| Compound | Space group | System | Method | Remark | Result | lab value |
|---|---|---|---|---|---|---|
| NaZn$_{2}$Ta$_{3}$O$_{10}$ | P4/mmm | - | DFT (PBE) | without LO-TO splitting | highest zone-center phonon 882 cm-1 | - |
| InTe | - | sheet | r2SCAN meta-GGA | - | electron affinity 3.78 eV | - |
| AlCu | P4/mmm | -1.5% uniaxial strain along [110] | r2SCAN meta-GGA | doubtful: it relaxed to a cell whose proportions differ from the given one's by over 8% | density of states within about 0.2 eV of the Fermi level 0.278 states/eV per atom; mean Fermi velocity 9.482 10⁵ m/s; energy relative to the unstrained cell 1.517 meV/atom; uniaxial stress, positive in tension -2.036 GPa | - |
| Pd$_{3}$Au$_{3}$Sn$_{2}$ | Pmm2 | at a pressure of 4 GPa | DFT (PBE) | - | density of states within about 0.2 eV of the Fermi level 0.377 states/eV per atom | - |
| B2 CoFe | Pm-3m | - | SevenNet-l3i5 (machine-learned potential) | without LO-TO splitting | highest zone-center phonon 175 cm-1 | - |
| tantalum(V) oxide | Cmmm | uniaxially strained by +1.6% along [100] | r2SCAN meta-GGA | - | calculated smallest direct gap 3.223 eV | unstrained Ta2O5 (Amm2): band gap 4.0 eV (powder, diffuse reflectance) |
| Ti$_{2}$N$_{2}$ClBr | Pmm2 | - | SevenNet-0+D3(BJ) (machine-learned potential) | - | volume 17.1 Å³/atom | - |
| wurtzite GaN | P63mc | - | WC | - | formation energy -0.51 eV/atom | formation enthalpy -130 kJ/mol (a quantity whose measured values have been debated) |
| Li$_{2}$AuCl$_{3}$ | P-3m1 | at the lattice parameters of In$_{2}$AuCl$_{3}$ | HSEsol | - | calculated smallest direct gap 2.486 eV | - |
| cubic SrVO$_{3}$ | Pm-3m | in the ferromagnetic phase | DFT (PBEsol) | - | density of states within about 0.4 eV of the Fermi level 0.329 states/eV per atom; spin polarisation near the Fermi level 13.85 % | - |
| Ba$_{3}$Sn$_{2}$ | P4$_{3}$2$_{1}$2 | uniaxially strained by -0.5% along [001] | r2SCAN meta-GGA | - | energy relative to the unstrained cell 0.198 meV/atom; uniaxial stress, positive in tension -0.243 GPa | - |
| NaCuCdTe$_{2}$ | P-4m2 | - | PET-OMat-S (machine-learned potential) | - | lowest optical phonon at the zone centre (negative if imaginary) 31.34 cm⁻¹ | - |